Calculated properties

Task: estimate the r2SCAN+U result for FeNbF6 (space group P-1).
Answer: elastic constant C45 -4.8 GPa, elastic constant C46 -2.4 GPa and elastic constant C56 -12.9 GPa

Task: estimate the r2SCAN shifted to the HSE06 gap result for rhombohedral TlZn₄Sb₃O₁₂ (space group R3).
Answer: ordinary-ray index of refraction at a wavelength of 589 nm 2.04 and refractive index along the c axis at 589 nm 2.03

Q: What does r2SCAN give for monoclinic LaAu₄In₅ (space group C2/m)?
A: The CIELAB lightness L* is 84, the CIELAB red-green coordinate a* is 1, the CIELAB yellow-blue coordinate b* is 2 and the CIELAB chroma is 2.

Q: What does r2SCAN give for tetragonal TiMnPt₆ (space group P4/mmm)?
A: The average Bader volume per Ti atom is 8.7 Å³, the average Bader volume per Mn atom is 9.8 Å³ and the average Bader volume per Pt atom is 16.9 Å³.

Q: What does r2SCAN+U give for Na2NiTeO6 (space group P-31c)?
A: The electron effective mass is 3.30 m_0.

Task: estimate the r2SCAN result for orthorhombic Mn₂Pd₂Pt (space group Immm).
Answer: ω_p 3.72 eV, rms Fermi velocity ⟨v_F²⟩^(1/2) 4.45 ×10⁵ m/s, ρ·λ 17.8 ×10⁻¹⁶ Ω m², minimum plasma frequency 3.06 eV, maximum Drude plasma frequency 4.08 eV and ρ × λ (best axis) 14.0 ×10⁻¹⁶ Ω m²

Q: What does r2SCAN+U give for monoclinic Li₂AgCuF₆ (space group P2₁/c)?
A: The energy above the hull (EAH) is 34 meV/atom and the calculated density is 4.46 g/cm3.

Q: What does r2SCAN+rVV10 give for triclinic RbKSnSe₃ (space group P1̄)?
A: The energy above the hull (EAH) is 2 meV/atom, the cohesive energy of the solid is 3.28 eV/atom, the calculated density is 3.90 g/cm3 and the DFT+SOC formation energy is -1.055 eV/atom.

Task: estimate the r2SCAN result for orthorhombic ScCoAl₄ (space group Cmcm).
Answer: scandium 3d occupation number per atom 1.9, mean energy of the filled scandium 3d states measured from the Fermi level -1.95 eV, cobalt 3d occupation number per atom 8.1, mean energy of the filled cobalt 3d states measured from the Fermi level -1.69 eV, aluminum 3p occupation number per atom 2.2 and mean energy of the filled aluminum 3p states measured from the Fermi level -3.54 eV

Task: estimate the r2SCAN with spin–orbit coupling result for trigonal AgNbTeO₆ (space group P3̄1c).
Answer: valence-band spin splitting 0.00 meV, valence-band spin-splitting coefficient α 0.00 eV Å, spin-orbit-induced spin splitting in the conduction band 0.00 meV and SOC-induced spin-splitting parameter α (conduction band) 0.00 eV Å

Task: estimate the r2SCAN result for orthorhombic Ba₃In₃Ga₈ (space group Immm).
Answer: barium 5p occupation number per atom 5.9, mean energy of the filled barium 5p states measured from the Fermi level -13.65 eV, indium 5s occupation number per atom 1.3, mean energy of the filled indium 5s states measured from the Fermi level -4.98 eV, indium 5p occupation number per atom 2.0 and mean energy of the filled indium 5p states measured from the Fermi level -2.89 eV

Task: estimate the r2SCAN result for orthorhombic BaCu₂S₂ (space group Fddd).
Answer: energy above the hull (EAH) 57 meV/atom, cohesive energy of the solid 4.22 eV/atom and calculated density 5.45 g/cm3

Q: What does r2SCAN give for tetragonal BaNiIn₃ (space group I4mm)?
A: The indium 5p occupation number per atom is 2.3 and the mean energy of the filled indium 5p states measured from the Fermi level is -2.38 eV.

Task: estimate the r2SCAN result for triclinic Sr₁₆Cu₈O₁₆(BO₃)(CO₃)₇ (space group P1).
Answer: average Bader volume per Sr atom 16.2 Å³, average Bader volume per Cu atom 10.1 Å³, average Bader volume per B atom 1.5 Å³, average Bader volume per C atom 2.7 Å³ and average Bader volume per O atom 13.5 Å³

Q: What does r2SCAN+U give for tetragonal CuMg₄O₅ (space group I4/mmm)?
A: The R(450 nm) is 7 %, the R(550 nm) is 8 %, the R(633 nm) is 9 % and the R(650 nm) is 9 %.

Task: estimate the HSE06 result for Rb2Pu2O5 (space group P4/mmm).
Answer: calculated band gap 2.30 eV

Task: estimate the r2SCAN+rVV10 result for Rb2HgPdI6 (space group I4/mmm).
Answer: d_NN(Pd–I) 2.65 angstrom, d_NN(Hg–I) 2.69 angstrom and d_NN(Rb–I) 4.13 angstrom

Task: estimate the r2SCAN+rVV10 result for rhombohedral HgIn₂PaI₆ (space group R3).
Answer: local magnetic moment on Pa 1.04 μ_B

Q: What does r2SCAN give for monoclinic K₂YPuO₄ (space group P2/m)?
A: The energy above the hull (EAH) is 5 meV/atom, the cohesive energy of the solid is 5.42 eV/atom, the calculated density is 5.91 g/cm3 and the DFT+SOC formation energy is -2.854 eV/atom.

Task: estimate the r2SCAN result for monoclinic PrRuSi₂ (space group P2₁/m).
Answer: volume 18.7 A^3/atom
Experimentally, it has a volume of 18.32 Å³/atom (diffraction).

Q: What does r2SCAN give for cubic HfNiIrGa (space group F4̄3m)?
A: The R(450 nm) is 42 %, the R(550 nm) is 39 %, the R(633 nm) is 44 % and the R(650 nm) is 44 %.

Q: What does r2SCAN give for tetragonal Fr₃PtO₄ (space group I4/mmm)?
A: The AFM–PM transition temperature T_N is 56 K, the magnetic transition temperature (MFA) is 73 K, the Curie–Weiss temperature is -77 K, the magnon bandwidth is 13 meV and the maximum spin-wave velocity is 7.7 km s⁻¹.

Q: What does r2SCAN+rVV10 give for triclinic Mg₂In₄Bi₃ (space group P1̄)?
A: The elastic constant C44 is 10.2 GPa, the elastic constant C55 is 16.6 GPa, the elastic constant C66 is 11.3 GPa, the elastic constant C14 is 1.7 GPa, the elastic constant C15 is 0.2 GPa and the elastic constant C16 is 0.5 GPa.

Q: What does r2SCAN give for hexagonal Ag₃Ga₃Sn (space group P6₃/mmc)?
A: The average Bader volume per Ag atom is 19.3 Å³, the average Bader volume per Ga atom is 18.9 Å³ and the average Bader volume per Sn atom is 23.2 Å³.